DFT results

PET-OMat-S (machine-learned potential) run on C40 CrSi2 finished: average volume per atom = 11.9 Å^3/atom [observed: volume 12.02 Å³/atom (diffraction)]
HSE06 run on Ba2Nb5O9 (space group P4/mmm), biaxially strained by +2% in the (001) plane finished: average volume per atom = 13.6 Å^3/atom [observed: unstrained Ba2Nb5O9 (P4/mmm): volume 13.29 Å³/atom (diffraction)]
r²SCAN+rVV10 run on Ca2Co3Au (space group R-3m) finished: average volume per atom = 16.9 Å^3/atom
PBEsol run on MnPdNi4 (space group F-43m), all spins aligned parallel finished: average volume per atom = 11.7 Å^3/atom
PBEsol run on BaMgCu2P2 (space group P-3m1), -1.5% biaxial strain in the (10-10) plane finished: average volume per atom = 17.8 Å^3/atom
PBEsol run on Y2CoNi (space group P4/mmm) finished: average volume per atom = 18.2 Å^3/atom
r2SCAN run on B2 CoFe (space group Pm-3m), biaxially strained by +4.5% in the (110) plane finished: average volume per atom = 12.2 Å^3/atom [observed: unstrained CoFe (Pm-3m): volume 11.66 Å³/atom (diffraction)]
MS1 run on ordered MgIn0.75Ga0.25 (space group P4/mmm) finished: average volume per atom = 21.7 Å^3/atom